Calculations on monoclinic MoTlOCl$_4$ [C2] (+3% uniaxial deformation along [001]) with r²SCAN+rVV10 yield a maximum site-projected spin moment of 0.839 μB, a strain energy of 1.841 meV/atom and a longitudinal stress in uniaxial tension (+) or compression (−) of 0.886 GPa.

With r2SCAN, we obtain for rhombohedral CsOsBr$_6$ [R-3m] (external pressure of 1 GPa) a maximum site-projected spin moment of 2.067 μB.

Calculations on monoclinic Cu$_4$CoSi$_2$S$_7$ [C2] with PBE0-1/3 (remark: not the ground state) yield a maximum site-projected spin moment of 2.636 μB.

Calculations on monoclinic MnPt$_2$Se$_6$ [C2/m] (ferromagnetic) with LDA yield a maximum site-projected spin moment of 2.966 μB.

Calculations on Ba2NiAs2 [I4/mmm] with HSE06 yield a maximum site-projected spin moment of 1.251 μB.

With r2SCAN, we obtain for trigonal Ce$_2$S$_2$Te [P-3m1] a maximum site-projected spin moment of 0.965 μB.

With HSE06, we obtain for monoclinic Na$_6$CrFeSi$_2$C$_2$O$_{14}$ [Pm] ([010]–[100] shear strain: +2.25%) (remark: not the ground state) a maximum site-projected spin moment of 4.129 μB, a strain energy of 0.650 meV/atom and a τ of 0.803 GPa.

With WC, we obtain for cubic AmO$_2$ [Fm-3m] a maximum site-projected spin moment of 4.957 μB.

With HSE06, we obtain for rhombohedral MnIn$_2$SnO$_6$ [R3] a maximum site-projected spin moment of 4.582 μB.

With r2SCAN, we obtain for trigonal Mn$_3$Si$_2$Te$_6$ [P-31c] (remark: not the ground state) a maximum site-projected spin moment of 4.443 μB. Experiment gives it an ordered moment of 4.2 μB (single crystal, for Mn, 4 K, single-crystal neutron diffraction).

With PBEsol, we obtain for Ba2MnN3 [P-1] a maximum site-projected spin moment of 0.502 μB.

Calculations on hexagonal LaCmBr$_3$Cl$_3$ [P-6] (+3% uniaxial deformation along [11-20]) with optB86b-vdW+U yield a maximum site-projected spin moment of 6.882 μB.

Calculations on triclinic Fe$_4$P$_5$O$_{13}$ [P-1] with vdW-DF2 (remark: not the ground state; doubtful: the cells may be in different spin or electronic states, so their differences needn't come from the stated change) yield a maximum site-projected spin moment of 3.892 μB.

Calculations on monoclinic TlCrIO$_6$ [C2] (uud state) with MGGAC yield a maximum site-projected spin moment of 2.050 μB.

With HSE06, we obtain for tetragonal Cd$_4$MnS$_4$Se [I-4] (antiferromagnetic order between adjacent (001) planes) a maximum site-projected spin moment of 4.463 μB.

Calculations on Tl2MnSnTe4 [I-42m] with MN15-L yield a maximum site-projected spin moment of 4.611 μB.